DFT results

TaPt7 in Fm-3m, on the lattice of TaIr7 by hybrid DFT (HSE06) => density of electronic states g(E) within roughly 0.2 eV on either side of the Fermi level 0.681 states/eV per atom
NaLiSn4Cl10 in I422, at 2 GPa by WC => theoretical electronic band gap 2.6 eV
monoclinic NiTaNb₂W₄ in C2/m, -3% biaxial strain parallel to (001) by DFT (r2SCAN) => cell length a 5.347 angstrom, cell length b 8.752 angstrom, unit-cell parameter c 5.631 angstrom, mass per unit volume 15.46 g/cm³, mean nearest-neighbor separation 2.673 angstrom, minimum first-shell distance around Ta 2.673 angstrom
tetragonal WRu₄ in I4/m by DFT (r2SCAN) => average volume per atom 14 Å3/atom
orthorhombic CaPd₃Ge in Imma by PET-OMat-S (machine-learned potential) => bulk elastic modulus 70 GPa
trigonal cesium hexafluoromanganate(IV) in P-3m1, +2% biaxial strain parallel to (0001) by DFT (LDA) => average volume per atom 16 Å3/atom
hexagonal LaCuPb in P6₃mc, +1.5% biaxial strain parallel to (10-10) by DFT (r2SCAN) => average volume per atom 26 Å3/atom
Sn2GeSiP4 in I-4 by DFT (PBEsol) => average volume per atom 21 Å3/atom
tetragonal ordered Cs₀.₅K₀.₅CaSb in P4mm by RPA@r2SCAN => formation energy per atom -0.9 eV atom⁻¹
hexagonal BaPdS₃ in P6₃/mmc by DFT (r2SCAN) => hole effective mass (harmonic mean over directions) 0.744 m₀
monoclinic Ba₂NiI in P2₁/m by DFT (PBEsol) => mass per unit volume 5.286 g/cm³, mean nearest-neighbor separation 2.986 angstrom, cell length a 6.952 angstrom, cell length b 4.378 angstrom, unit-cell parameter c 9.611 angstrom, conventional unit cell angle β 98.67 °
Na2Li4UO6 in P-3m1 by GAM => theoretical minimum direct band gap 1.881 eV
trigonal Rh₅PtNi₄ in P3m1, -3.6% [0001] uniaxial strain by HSE12 (remark: doubtful: the cells may be in different spin or electronic states, so their differences needn't come from the stated change) => net magnetic moment μ 0.9 μB/atom
tetragonal Sr₄Sc₂C in I4₁/amd, P = 1.5 GPa by DFT (r2SCAN) => volumetric change -5.738 %
tetragonal magnesium zirconate in P4mm by DFT (r2SCAN) (remark: doubtful) => hole effective mass (harmonic mean over directions) 1.578 m₀
cubic TiMoMn₄ in F-43m by LAK (remark: doubtful: it includes the strain energy of another functional's geometry) => formation energy per atom 0.6 eV atom⁻¹
CrIr3 in Pm-3m, +2.25% shear strain between [110] and [001] by hybrid DFT (HSE06) => theoretical electronic band gap 0.0 eV
monoclinic RuMo₃ in P2₁/m, P = 3 GPa by DFT (r2SCAN) => longest Mo bond length in the first coordination shell 2.985 angstrom, volumetric change -1.101 %
In5Ga2As2Sb5 in R3m, at 3 GPa by DFT (r2SCAN) => cell length a 4.381 angstrom, unit-cell parameter c 75.39 angstrom, mass per unit volume 5.853 g/cm³, mean nearest-neighbor separation 2.638 angstrom, minimum first-shell distance around In 2.600 angstrom, longest In bond length in the first coordination shell 2.797 angstrom
Ti2TaMoNi2 in P4mm by EAM (force field) (remark: doubtful: it relaxed to a cell whose proportions differ from the given one's by over 8%) => isotropic shear modulus μ (Hill approximation) 50.62 GPa, aggregate Young's modulus Y (VRH) 135.8 GPa, elastic tensor component C11 180.3 GPa, elastic tensor component C12 119.7 GPa, elastic tensor component C13 129.4 GPa, elastic tensor component C33 164.7 GPa
orthorhombic ordered YTa₀.₅Nb₀.₅O₄ in Pnc2, P = 12 GPa by PBE0@PBE => theoretical electronic band gap 5.8 eV
tetragonal ordered BeGe₀.₅Si₀.₅As₂ in I-4 by DFT (PBEsol) => average volume per atom 19 Å3/atom
orthorhombic ordered Sc₂CS₀.₅Te₀.₂₅Se₀.₂₅ in Imm2 by DFT (PBEsol) => density of electronic states g(E) within roughly 0.4 eV on either side of the Fermi level 0.177 states/eV per atom
tetragonal ordered Cd₀.₂₅Zn₀.₇₅O in P-4m2 by LMBJ => theoretical electronic band gap 2.1 eV [expt.: Cd0.25Zn0.75O (alloy, P63mc): band gap 2.46 eV (film, near-band-edge luminescence)]